First-principles data

Formula  Symmetry  System  Theory  Remark  Result  measured
Co<sub>3</sub>IrSi<sub>4</sub>  R3  -  SevenNet-l3i5 (machine-learned potential)  -  mean atomic volume 12 Å3/atom  -
Ba<sub>2</sub>ScTaO<sub>6</sub>  P4/mmm  -  DFT (LDA)  -  mean atomic volume 13 Å3/atom  -
Ba8As4OH2  I4/mmm  +0.5% uniaxial strain along [001]  SevenNet-0 (machine-learned potential)  -  energy difference ΔE with respect to the unstrained lattice 0.127 meV per atom; uniaxial stress σ (positive in tension) 0.258 GPa  -
wurtzite SiGe  P6<sub>3</sub>mc  +3.6% biaxial strain in the (0001) plane, other dimensions held  DFT-PBEsol  -  calculated bandgap 0.0 eV  Si0.5Ge0.5 (alloy, amorphous): optical gap 1.43 eV (film, hydrogenated a-Si,Ge:H, about 50 at.% Ge, magnetron sputtered, Tauc plot)
SnTi3S8  P-4  -  GW (G0W0 from PBE)  -  calculated E<sub>g</sub>^dir 2.734 eV  -
rutile GeO2  P42/mnm  +1.5% uniaxial strain along [001]  GLLB-SC  -  calculated bandgap 3.3 eV  unstrained GeO2 (rutile, P42/mnm): band gap 4.68 eV (10 K, optical absorption)
scheelite-type NaO<sub>4</sub>I  -  -3% biaxial strain in the (001) plane  optB88-vdW  -  energy difference ΔE with respect to the unstrained lattice 6.763 meV per atom; average in-plane normal stress (+ tensile, − compressive) -2.491 GPa  -
SnRuCa2O6  No. 87  on the lattice of Sr2RuSnO6  DFT-PBEsol  -  magnetic moment 0.2 Bohr magnetons per atom  -
Hf<sub>3</sub>Ti<sub>2</sub>N<sub>5</sub>  C2/m  -0.75% biaxial strain in the (100) plane  DFT (r2SCAN)  -  density of states N(E) averaged over approximately E<sub>F</sub> ± 0.2 eV 0.381 states/eV per atom  -
RuNiAl3  I4mm  -  rSCAN  -  density of states N(E) averaged over approximately E<sub>F</sub> ± 0.2 eV 0.302 states/eV per atom  -
BaYCuCoO<sub>5</sub>  P4mm  +2% uniaxial strain along [100]  DFT-PBEsol  -  mean atomic volume 12 Å3/atom  -
GaAs  -  -  PW91  doubtful: the gap is so narrow that the bands may be crossed or inverted  calculated bandgap 0.1 eV  band gap 1.42 eV (298 K, direct)
GeSiO<sub>4</sub>  P321  +2% uniaxial strain along [0001]  DFT-PBEsol  -  mean atomic volume 17 Å3/atom  -
In3GaAs4  P-43m  -  DFT-PBEsol  doubtful: it includes the strain energy of another functional's geometry  formation energy per atom -0.2 eV/atom  -
GeSi<sub>2</sub>O<sub>6</sub>  C222  +1.6% uniaxial strain along [100], other dimensions held  DFT-PBE  doubtful  energy difference ΔE with respect to the unstrained lattice 1.949 meV per atom  -
WS<sub>3</sub>  P6/mmm  at 4 GPa  SCAN  -  density of states N(E) averaged over approximately E<sub>F</sub> ± 0.4 eV 0.471 states/eV per atom  -
Ti<sub>2</sub>RuNiSi<sub>2</sub>  P2<sub>1</sub>/m  -  DFT (r2SCAN)  -  density of states N(E) averaged over approximately E<sub>F</sub> ± 0.4 eV 0.620 states/eV per atom  -
CuAu-ordered Ga<sub>2</sub>AsP  -  +3% biaxial strain in the (001) plane  PBE0@PBE  -  calculated bandgap 1.7 eV  unstrained GaP0.5As0.5 (alloy, F-43m): band gap 2.05 eV
MgCd<sub>4</sub>O<sub>5</sub>  I-4  -  HSE06@PBE  -  calculated bandgap 1.6 eV  -
Pb4MgSnTe6  P-3m1  on the lattice of Pb4CdSnTe6  DFT-PBE  -  bulk modulus B 38 GPa  -
OsPAs  Pmn21  at 2 GPa  DFT-PBEsol  -  mean atomic volume 16 Å3/atom  -
Mg<sub>2</sub>CdZnO<sub>4</sub>  P4/mmm  at 6 GPa  DFT-PBEsol  -  mean atomic volume 10 Å3/atom  -
Ga<sub>5</sub>AlAs<sub>3</sub>Sb<sub>3</sub>  R3  -  PET-OMat-S (machine-learned potential)  -  formation energy per atom -0.2 eV/atom  -
Cd2PF  R-3m  -  DFT-PBE  -  density of states N(E) averaged over approximately E<sub>F</sub> ± 0.2 eV 0.185 states/eV per atom; Fermi velocity averaged over the Fermi surface 4.438 10⁵ m/s  -